Q: What does r²SCAN give for the (010) surface plane of Cd1 Ga3 Ge1 Y2 (Cmcm) (alternate slab termination)?
A: The surface energy per unit area is 0.8 J/m2.

Task: estimate the r²SCAN result for the (001) surface of Nb2O5 (Pmmn).
Answer: ionisation energy 9.0 eV
When Nb2O5 (phase not stated) is measured, the ionisation energy is 7.79 eV.

Q: What does r²SCAN give for Be1 Ge1 Ni2 (Fm-3m)?
A: The heat of formation is -0.3 eV per atom.

Task: estimate the r²SCAN result for a neutral nitrogen vacancy in Cs1 N3 Zr2 (I4/mmm) (under nitrogen-rich conditions).
Answer: E_form 3.4 eV

Task: estimate the r²SCAN result for the (151) surface plane of B7 Sc2 W5 (Cmcm).
Answer: surface energy per unit area 2.9 J/m2

Q: What does HSEsol give for Al3 C2 N3 Si2 (R3m)?
A: The computed energy band gap is 3.9 eV.

Q: What does r²SCAN give for the (10-17) surface of ScTiN (R-3m)?
A: The surface energy per unit area is 1.5 J/m2.

Task: estimate the r²SCAN result for Ge1 O8 Ti1 Zr2 (I-4).
Answer: area-weighted mean surface energy from the Wulff construction 1.40 J/m2, percentage of total facet area from the dominant form in the equilibrium morphology 30 %, flatness of the Wulff polyhedron 1.23, elongation of the equilibrium morphology 1, sphericity Ψ of the equilibrium particle shape 0.94 and energy of formation of a 5 nm nanocrystal -3.051 eV per atom

Q: What does the study of a defect (r2SCAN+rVV10, along one configuration coordinate) give for a phosphorus-on-sulfur substitution in Al1 Ga1 Li2 S5 Zn1 (C222)?
A: The defect Huang-Rhys factor S is 18.5 and the width of the acceptor-related luminescence band at room temperature is 0.45 eV.

Task: estimate the r2SCAN+rVV10 result for Bi1 Li3 O4 (P4_2/mnm).
Answer: density 6.15 g cm⁻³, formation energy ΔEcp relative to the most competing phases -45 meV atom⁻¹ and cohesive energy (E_coh) 4.07 eV per atom

Q: What does HSE give for K2 Pb2 Te3 (C2/c)?
A: The computed energy band gap is 1.2 eV.

Q: What does r²SCAN give for B3 CaTe?
A: The computed energy band gap is 3.4 eV.
Experimentally, CaTe (Fm-3m) has an optical gap of 4.1 eV.

Q: What does r²SCAN give for F1 Ge1 Nd1 Ru1 (P4/nmm)?
A: The density is 8.04 g cm⁻³, the formation energy ΔEcp relative to the most competing phases is 66 meV atom⁻¹ and the Fermi-level density of states is 0.35 per eV per atom.

Q: What does HSE give for Ga1 K1 Pd2 Se4 (P4/nmm)?
A: The computed energy band gap is 1.1 eV.

Task: estimate the r²SCAN result for Al9 Co2 La1 (I4_1/amd).
Answer: heat of formation -0.4 eV per atom

Task: estimate the r²SCAN result for Nb4PdPt8Au2 (Cm).
Answer: magnetization M 0.0 Bohr magnetons per atom